Simulation summary

r2SCAN run on monoclinic GeSi5N8 (space group Pm, monoclinic) (remark: doubtful: it includes the strain energy of another functional's geometry) finished: formation energy per atom = -1.1 eV/atom
PBE run on tetragonal MgCoGa4 (space group I4/mcm, tetragonal) finished: formation energy per atom = -0.1 eV/atom
r2SCAN run on hexagonal CuIn3 (space group P63/mmc, hexagonal) (remark: doubtful: it includes the strain energy of another functional's geometry) finished: formation energy per atom = 0.2 eV/atom
PBEsol run on trigonal BaInAs (space group P3m1, trigonal) finished: formation energy per atom = -0.7 eV/atom
PBEsol run on ReO3-type WO3 (remark: doubtful: it includes the strain energy of another functional's geometry) finished: formation energy per atom = -2.2 eV/atom; vs measured: formation enthalpy -843 kJ/mol (ReO3 type)
SevenNet-l3i5+D3(BJ) (machine-learned potential) run on AlInGa2O6 (space group P-3m1) finished: formation energy per atom = -2.0 eV/atom
SevenNet-l3i5 (machine-learned potential) run on rhombohedral ZnTiCTe (space group R3m, rhombohedral) finished: formation energy per atom = 0.2 eV/atom
revPBE run on trigonal Hf2TiN3 (space group P-3m1, trigonal) (remark: doubtful: it includes the strain energy of another functional's geometry) finished: formation energy per atom = -1.5 eV/atom
PBE run on rhombohedral Ga2SbCl (space group R-3m, rhombohedral) (remark: doubtful: it includes the strain energy of another functional's geometry) finished: formation energy per atom = -0.2 eV/atom
PBEsol run on L10 FePt finished: formation energy per atom = -0.2 eV/atom; vs measured: formation enthalpy -45.9 kJ/mol (give or take 0.02)
PBE run on CuSc (space group Cmcm) (remark: doubtful: it includes the strain energy of another functional's geometry) finished: formation energy per atom = -0.2 eV/atom
PET-OMAD-S (machine-learned potential) run on orthorhombic Ga2B2N3Sb (space group Amm2, orthorhombic) finished: formation energy per atom = -0.1 eV/atom
optB88-vdW run on rhombohedral BiSbSTe2 (space group R3m, rhombohedral) finished: formation energy per atom = -0.3 eV/atom
PBE+U run on AgVGe2O6 (space group C2/c) finished: formation energy per atom = -1.9 eV/atom
SevenNet-0 (machine-learned potential) run on hexagonal TiCoSi (space group P-62m, hexagonal) finished: formation energy per atom = -0.8 eV/atom
MACE-MPA-0 (machine-learned potential) run on Sr2TiRuO6 (space group P4/mmm) finished: formation energy per atom = -2.6 eV/atom
PBE+U run on olivine-type NaMnPO4 finished: formation energy per atom = -2.6 eV/atom
PET-OMat-S (machine-learned potential) run on orthorhombic Y2Mg3Cd5 (space group Amm2, orthorhombic) finished: formation energy per atom = -0.1 eV/atom
LDA run on In4ScSbAs5N (space group P3m1) (remark: doubtful: it includes the strain energy of another functional's geometry) finished: formation energy per atom = -0.1 eV/atom
MACE-MPA-0 (machine-learned potential) run on tetragonal Mg2Cd3O5 (space group I-4m2, tetragonal) finished: formation energy per atom = -1.8 eV/atom
PET-MAD-S 1.6 (machine-learned potential) run on Zn4SSeTe2 (space group Cm) finished: formation energy per atom = -0.7 eV/atom
PBE run on rhombohedral LuCuPF (space group R3m, rhombohedral) finished: formation energy per atom = -1.7 eV/atom
r2SCAN+D3(BJ) run on Ge4SSe7 (space group Pm) finished: formation energy per atom = -0.2 eV/atom
SCAN run on SnGeS2 (space group R-3m) (remark: doubtful: it includes the strain energy of another functional's geometry) finished: formation energy per atom = -0.3 eV/atom